Computed values

crystal  space group  system  method  remark  calculated smallest direct gap [eV]  measured
AgCuCl2  P3m1  -2.4% biaxial strain in the (0001) plane  PBE0  -  2.706  -
4H-SiC  P63mc  started as P63mc (form 1)  revPBE  -  3.357  SiC (cubic, F-43m): smallest direct gap = 6.0 eV (300 K)
Pb2Zn2S3Se  #156  -  HSE06@PBE  -  2.039  -
scandium orthoaluminate  #155  in the unit cell of InAlO3  PW91  -  4.174  -
Ba2TiSnO6  P4/mmm  -1.5% biaxial strain in the (001) plane  hybrid DFT (HSE06)  -  3.568  -
Sc4GeTe7  P-3m1  -  hybrid DFT (HSE06)  -  1.613  -
Mg2AsBr  R3m  -  hybrid DFT (HSE06)  -  0.847  -
lead zirconate titanate 50/50  #25  -  PBE0  -  4.426  -
Pb2SeTe  P3m1  -  TASK  -  1.797  PbSe0.5Te0.5 (alloy, Fm-3m): band gap = 0.3 eV (300 K, optical gap)
barium hafnium sulfide  #194  -  HSEsol  -  0.842  -
HfZrTiSe6  -  2D slab, in-plane strain: +1.5%, biaxial  RPBE  -  0.689  -
Al6P5As  #115  in the unit cell of Ga6P5As  HSE06@PBE  -  2.173  -
Cs2SnPbI6  P4/mmm  -  GW (G0W0@PBE)  -  1.062  CsPb0.5Sn0.5I3 (alloy, Pnma): band gap = 1.34 eV (film, optical absorption)
Hf2Zr2SnO10  R-3m  -  DFT (PBEsol)  -  3.165  -
GeSiO4  #14  -  HSE06@PBE  -  4.553  -
SnOS  #198  under uniaxial strain of +1% in the [110] direction  DFT-LDA  -  0.306  -
B5P3As2  #160  ε_biax = +1% in the (0001) plane  SCAN  -  2.948  -
AuSbTe2O8  #3  in the unit cell of AuSbW2O8  HSE06@PBE  doubtful: the step to a band edge, which was taken from another method's bands, may not hold here  0.907  -
GaAl4Sb5  #44  -  HSE06@PBE  -  1.736  Al0.8Ga0.2Sb (alloy, F-43m): band gap = 1.49 eV (300 K, cast ingot, p-type 8.6e17 to 2.8e18 cm-3, optical)
Mo2SeS3  -  2D slab, ε = +1.6% along the shortest lattice translation, zero transverse strain  GFN1-xTB (tight binding)  -  1.306  -
SrWO4  I41/a  at 6 GPa  HSE06@PBE  -  6.354  -
HfSn3O8  #111  -  GW (G0W0@PBE)  -  2.886  -
ScCdInO4  #160  under an applied pressure of 5 GPa  hybrid DFT (HSE06)  -  2.829  -
Ca6Sb3Br2Cl  #157  -  PBE0@PBE  -  2.714  -
SnGeS2  #31  -  rVV10  -  1.251  -
M'-YTaO4  P2/c  -  GLLB-SC  -  6.989  YTaO4 (C2/c): band gap = 5.0 eV (transmittance)
HfZrTi2O8  #8  -  DFT (r2SCAN)  doubtful: the cell may not be fully relaxed  2.895  -
Cd4SSeTe2  Pm  at 0.5 GPa  hybrid DFT (HSE06)  -  0.706  -
Ba2SnPbO6  #123  under an applied pressure of 10 GPa  HSEsol  doubtful: the step to a band edge, which was taken from another method's bands, may not hold here  1.974  -
Cu2H2OS  #6  -  hybrid DFT (HSE06)  -  1.419  -
Ge3S2Se4  -  sheet  DFT (r2SCAN)  -  0.908  -
rock-salt GeSe  Fm-3m  -  hybrid DFT (HSE06)  -  0.178  GeSe (Pnma): smallest direct gap = 1.15 eV (single crystal, room-temperature absorption)